First-principles data

Task: estimate the r2SCAN meta-GGA result for the (010) RhCa$_3$ surface (Pnma, orthorhombic) (9.3 Å film).
Answer: electronic density of states near the Fermi level (within about 0.2 eV) 0.418 states/eV per atom

Task: estimate the DFT (PBEsol) result for the (110) surface of Y8C4Bi (C2/m) (3.5 Å film).
Answer: electronic density of states near the Fermi level (within about 0.2 eV) 0.840 states/eV per atom

Q: What does HSE06 hybrid DFT give for the $\mathrm{As_{S}}$ defect (next to 1 Mn and 2 Ni) in a sheet of NiMnS$_4$ (1 in 24)?
A: The total magnetization of the cell is 17 μB and the largest on-site spin moment is 3.407 μB.

Q: What does SevenNet-l3i5 (machine-learned potential) give for RhMnSrGe$_2$ (I$\bar{4}$m2, tetragonal)?
A: The G$_H$ is 28.56 GPa, the Young's modulus (Voigt–Reuss–Hill average) is 72.86 GPa, the elastic stiffness constant C$_{11}$ is 105.2 GPa, the elastic stiffness constant C$_{12}$ is 29.44 GPa, the elastic stiffness constant C$_{13}$ is 42.82 GPa and the elastic stiffness constant C$_{33}$ is 59.49 GPa.

Task: estimate the r2SCAN+rVV10 result for the $\mathrm{Zn_{Al}}$ defect (next to 3 As and 1 Sb) in Al$_2$In$_5$As$_4$Sb$_3$ (Cm, monoclinic) (1 in 6) (remark: doubtful: it includes the strain energy of another functional's geometry).
Answer: energy of substitution 0.59 eV

Q: What does MEAM (force field) give for PtV (P4/mmm, tetragonal)?
A: The cell volume per atom is 14.0 Å³/atom.
In the lab, it shows a volume of 14.08 Å³/atom (diffraction).

Q: What does r2SCAN+rVV10 give for the $\mathrm{Mo_{Ag}}$ defect in chalcopyrite silver gallium ditelluride (1 in 8)?
A: The energy of substitution is 3.13 eV.

Q: What does DFT-LDA give for the $\mathrm{V_{Si}}$[0] defect in SrBaSi (F$\bar{4}$3m, cubic) (24-atom cell, from the pure elements) (remark: doubtful)?
A: The defect formation energy is 1.95 eV.

Q: What does rev-vdW-DF2 give for the $\mathrm{Pb_{Si}}$ defect in B2 ruthenium monosilicide (1 in 16)?
A: The electronic density of states near the Fermi level (within about 0.4 eV) is 0.210 states/eV per atom.

Q: What does r2SCAN meta-GGA give for the (100) AlHf$_4$P surface (I422, tetragonal) (16.3 Å film)?
A: The surface energy σ is 2.50 J/m².

Q: What does MACE-MPA-0 (machine-learned potential) give for the (10$\bar{1}$0) MnCr$_2$ surface (P$\bar{3}$m1, trigonal) (10.2 Å film)?
A: The surface energy σ is 3.30 J/m².

Task: estimate the AM05 result for the $\mathrm{Li_{Sn}}$ defect (4-fold site) in ordered Mg$_{1.5}$Cd$_{0.5}$SnO$_3$ (Pm, monoclinic) (1 in 4).
Answer: computed widest DOS gap near the Fermi level E$_F$ 0.784 eV and computed energy gap between occupied and unoccupied states 0.000 eV